With RPBE adsorption energies and vibrations in a desorption rate by detailed balance, we obtain for Pt3Sn-coated ruthenium (0001) at 200 °C under a strain of +2% a desorption temperature T_des of 192 K.

With PBEsol, we obtain for Si: silicon with 2 O added, structure d0cc43 an energy relative to the starting structure of -0.39 eV.

Calculations on NaSi in C2/c with r2SCAN yield an atomic volume of 23.7 Å3/atom. Measurements on it find a volume of 24.23 Å³/atom (293 K, diffraction).

Calculations on BaPt2Al2 in I4/mmm with r2SCAN yield an energy relative to competing phases of 27 meV/atom.

Calculations on the (001) facet of Lu2Os in I4/mmm with PBE yield a surface energy per unit area of 0.69 J m⁻².

Calculations on K4P2O7 in C2/c with r2SCAN yield an E_form of -2.45 eV atom⁻¹. Measurements on K4P2O7 (phase not stated) find a formation enthalpy of -3202 kJ/mol, or -2.553 eV/atom.

Calculations on antiperovskite Sc3InN in Pm-3m with r2SCAN+rVV10 yield a surface energy of the most stable facet and termination of 1.26 J m⁻² and a Φ (lowest-energy face, lowest-energy termination) of 3.64 eV.

With r2SCAN+rVV10, we obtain for Ba2SiSe4 in Pnma a calculated density of 4.97 g/cm³, an energy relative to competing phases of 23 meV/atom and a crystal binding energy relative to isolated atoms of 4.56 eV atom⁻¹. Measurements on Ba2SiSe4 (monoclinic, P21/m) find a density of 4.9 g/cm³ (calculated from X-ray cell).

With rev-vdW-DF2, we obtain for tetragonal PbTiO3 in P4mm an atomic volume of 13.0 Å3/atom. When it is measured, the volume is 12.67 Å³/atom (158 K, diffraction).

Calculations on Pt3Au-covered ruthenium (0001) strained by −1% and held at 300 °C under 10000 Pa with PBE yield a minimum site-exchange energy with the second layer of 0.89 eV, an Ea(O + H) of 0.75 eV, a barrier for the reaction of OH with atomic hydrogen of 0.24 eV and a decimal logarithm of the time required for cleaning, in s of -4.97.

With r2SCAN+rVV10, we obtain for AuAcO2 in R-3m an E_form of -2.33 eV atom⁻¹.

With r2SCAN+rVV10, we obtain for the (10-1) surface of ZrSeS in P2/m a surface energy per unit area of 0.39 J m⁻².